Calculated properties

| compound | symmetry | system | method | remark | result | measured |
|---|---|---|---|---|---|---|
| NaScAs2O7 | C2 | +2% biaxial strain in the (001) plane | HSE06+BSE | - | binding energy of the lowest zero-momentum exciton 1.054 eV; lowest bright exciton energy 4.677 eV; n at 589 nm including e–h interaction 1.882 | - |
| monoclinic Ca$_{2}$SiSe$_{4}$ | P2$_{1}$/m | - | M06 | - | calculated direct gap E$_{g}$,dir 3.649 eV | - |
| TiCo4Cu | F-43m | - | DFT-PBEsol | - | volumetric mass density 8.404 g/cm3; average nearest-neighbor distance ⟨d$_{NN}$⟩ 2.425 Å; a-axis lattice constant 6.498 Å; ⟨d$_{NN}$⟩ (Ti site, 16-fold coordination) 2.724 Å | - |
| monoclinic Al$_{6}$GaNAs$_{6}$ | Cm | +2.4% uniaxial strain along [100], other dimensions held | MACE-MPA-0 (machine-learned potential) | - | strain energy 3.982 meV atom⁻¹; tension-positive uniaxial stress 2.478 GPa | - |
| cubic InZr$_{3}$N | Pm$\bar{3}$m | -2% uniaxial strain along [001] | DFT-PBEsol | - | tension-positive uniaxial stress -1.105 GPa | - |
| hexagonal Zn$_{3}$Pt$_{2}$La | P6/mmm | - | PET-OMat-S (machine-learned potential) | - | cell volume per atom 18.6 Å³/atom | - |
| monoclinic Au$_{2}$PdF$_{5}$ | C2/m | +2% uniaxial strain along [100], other dimensions held | r2SCAN+D3(BJ) | doubtful | shortest Au–neighbor distance in the first coordination shell 2.089 Å; maximum first-shell bond length around gold 2.089 Å | - |
| trigonal SiC | P3m1 | +1% biaxial strain in the (11-20) plane | DFT-PBEsol | - | cell volume per atom 10.5 Å³/atom | unstrained SiC (R3m): volume = 10.33 Å³/atom (diffraction) |